{"compound": "CsRbLi2I4", "space_group": "Imm2", "system": "-1% biaxial strain in the (100) plane", "method": "HSE06", "calculated E_gap [eV]": 4.56}
{"compound": "Sr₂Se₅S", "space_group": "P1, no. 1", "method": "HSE06", "calculated E_gap [eV]": 1.46}
{"compound": "Ru₅Ga", "space_group": "Cmmm, no. 65", "system": "using the Fe₅Ga cell parameters", "method": "HSE06", "calculated E_gap [eV]": 0.00}
{"compound": "AlB₂N₃", "space_group": "P3m1, no. 156", "system": "+1% isotropic strain within the (11-20) plane", "method": "PBE0", "calculated E_gap [eV]": 5.04}
{"compound": "Li₂H₄O₂BrI", "space_group": "Pmm2, no. 25", "method": "evGW@r²SCAN", "calculated E_gap [eV]": 7.21}
{"compound": "Ga5P2Sb3", "space_group": "Imm2", "system": "on the lattice of In5P2Sb3", "method": "mTASK", "calculated E_gap [eV]": 0.00, "lab value": "GaP0.40Sb0.60 (alloy, zinc blende, F-43m): band gap 1.04 eV (film, 300 K, spectroscopic ellipsometry)"}
{"compound": "zinc telluride", "space_group": "P3m1, no. 156", "method": "r²SCAN+D3(BJ)", "calculated E_gap [eV]": 1.80, "lab value": "ZnTe (F-43m): band gap 2.3 eV (300 K)"}
{"compound": "1T-tantalum diselenide", "system": "[11-20] axis strained uniaxially by -1.6%", "method": "rVV10", "calculated E_gap [eV]": 0.00, "lab value": "unstrained TaSe2 (2H, P63/mmc): band gap 0 eV (a metal, no gap)"}
{"compound": "In2STe2", "space_group": "Cm", "method": "HSE06", "calculated E_gap [eV]": 1.88}
{"compound": "In₃GaO₆", "space_group": "Cmc2₁, no. 36", "system": "12 GPa", "method": "PBEsol0", "calculated E_gap [eV]": 3.23}
{"compound": "Cs₂SiH₆", "space_group": "Fm-3m, no. 225", "method": "r²SCAN", "calculated E_gap [eV]": 2.82}
{"compound": "TiSnTe4", "space_group": "P3m1", "method": "HSE06", "calculated E_gap [eV]": 0.00}